Calculated properties

Within DFT (LDA), GaAlAsBi [#160] (remark: without LO-TO splitting) is found to have an ω_max(Γ) of 348 cm-1.
Within MACE-MPA-0 (machine-learned potential), W3GeSi5 [#42] (remark: without LO-TO splitting) is found to have an ω_max(Γ) of 394 cm-1.
Within MACE-MPA-0 (machine-learned potential), W2CoNi [#47] (remark: without LO-TO splitting) is found to have an ω_max(Γ) of 216 cm-1.
CaYAgGe [#12] was studied in MACE-MPA-0 (machine-learned potential) (remark: without LO-TO splitting), where its ω_max(Γ) equals 185 cm-1.
Within MACE-MPA-0 (machine-learned potential), TiRhCoAl [#99] (remark: without LO-TO splitting) is found to have an ω_max(Γ) of 352 cm-1.
Within DFT (LDA), PtCu4 [#166] (remark: without LO-TO splitting) is found to have an ω_max(Γ) of 268 cm-1.
HfTiSbP [#186] was studied in PET-OMat-S (machine-learned potential) (remark: without LO-TO splitting), where its ω_max(Γ) equals 380 cm-1.
TaNbN [#156] was studied in DFT-PBEsol (remark: without LO-TO splitting), where its ω_max(Γ) equals 560 cm-1.
Ni4InSb [#187] was studied in PET-OMat-S (machine-learned potential) (remark: without LO-TO splitting), where its ω_max(Γ) equals 247 cm-1.
Within EAM (force field), CoCuAl3 [P3m1] (remark: without LO-TO splitting) is found to have an ω_max(Γ) of 320 cm-1.
MgZnSe2 [#156] was studied in PET-OMAD-S (machine-learned potential) (remark: without LO-TO splitting), where its ω_max(Γ) equals 288 cm-1.
LiInS2 [#160] was studied in DFT-PBEsol (remark: without LO-TO splitting), where its ω_max(Γ) equals 433 cm-1. When LiInS2 (Pna21) is measured, the highest zone-centre phonon is 400 cm⁻¹ (at room temperature, by infrared reflectivity, on a single crystal).
CoAg2Sn2 [P-6m2] was studied in PET-OMat-S (machine-learned potential) (remark: without LO-TO splitting), where its ω_max(Γ) equals 204 cm-1.
Within PET-OMat-S (machine-learned potential), HfTiN [Pmn21] (remark: without LO-TO splitting) is found to have an ω_max(Γ) of 564 cm-1.
ZrTi4N5 [#71] was studied in PET-MAD-S 1.6 (machine-learned potential) (remark: without LO-TO splitting), where its ω_max(Γ) equals 586 cm-1.
Within DFT (LDA), BiSbSe2Te [#160] (remark: without LO-TO splitting) is found to have an ω_max(Γ) of 181 cm-1. Measurements on it find a highest zone-centre phonon of 186.6 cm⁻¹ (5 K, polarised Raman scattering).
Within PET-OMAD-S (machine-learned potential), Sb4Se3Te3 [C2/m] (remark: without LO-TO splitting) is found to have an ω_max(Γ) of 180 cm-1.
Within DFT (LDA), In2NCl [#31] (remark: without LO-TO splitting) is found to have an ω_max(Γ) of 663 cm-1.
Within MACE-MPA-0 (machine-learned potential), CaMnZn2 [#129] (remark: doubtful: it relaxed to a cell whose proportions differ from the given one's by over 8%; without LO-TO splitting) is found to have an ω_max(Γ) of 211 cm-1.
TaNiAl2 [#119] was studied in EAM (force field) (remark: doubtful: it relaxed to a cell whose proportions differ from the given one's by over 8%; without LO-TO splitting), where its ω_max(Γ) equals 312 cm-1.
Within PET-OMat-S (machine-learned potential), TiPtSi2 [#26] (remark: without LO-TO splitting) is found to have an ω_max(Γ) of 390 cm-1.
NiZnSn8 [#21] was studied in PET-OMat-S (machine-learned potential) (remark: without LO-TO splitting), where its ω_max(Γ) equals 175 cm-1.
HfTiGa2As2 [#5] was studied in DFT-PBEsol (remark: without LO-TO splitting), where its ω_max(Γ) equals 265 cm-1.
Within SevenNet-0 (machine-learned potential), MgCd3Se2Te2 [#156] (remark: without LO-TO splitting) is found to have an ω_max(Γ) of 255 cm-1.
In2Ga2AlAs5 [#44] was studied in PET-OMAD-S (machine-learned potential) (remark: without LO-TO splitting), where its ω_max(Γ) equals 356 cm-1.
Within DFT-PBEsol, CdHfAs2O8 [#119] (remark: without LO-TO splitting) is found to have an ω_max(Γ) of 874 cm-1.
GaAlNP [#156] was studied in SevenNet-l3i5 (machine-learned potential) (remark: without LO-TO splitting), where its ω_max(Γ) equals 498 cm-1.
ScZnAlO4 [#160] was studied in MACE-MPA-0 (machine-learned potential) (remark: without LO-TO splitting), where its ω_max(Γ) equals 726 cm-1.
Within MACE-MPA-0 (machine-learned potential), VAg3 [#221] (remark: without LO-TO splitting) is found to have an ω_max(Γ) of 142 cm-1.
Within DFT-PBEsol, BaNi2PAs [#107] (remark: without LO-TO splitting) is found to have an ω_max(Γ) of 342 cm-1.
Within SevenNet-l3i5 (machine-learned potential), InGaSb2 [#156] (remark: without LO-TO splitting) is found to have an ω_max(Γ) of 177 cm-1.
TiNbSi4 [#22] was studied in PET-MAD-S 1.6 (machine-learned potential) (remark: without LO-TO splitting), where its ω_max(Γ) equals 410 cm-1.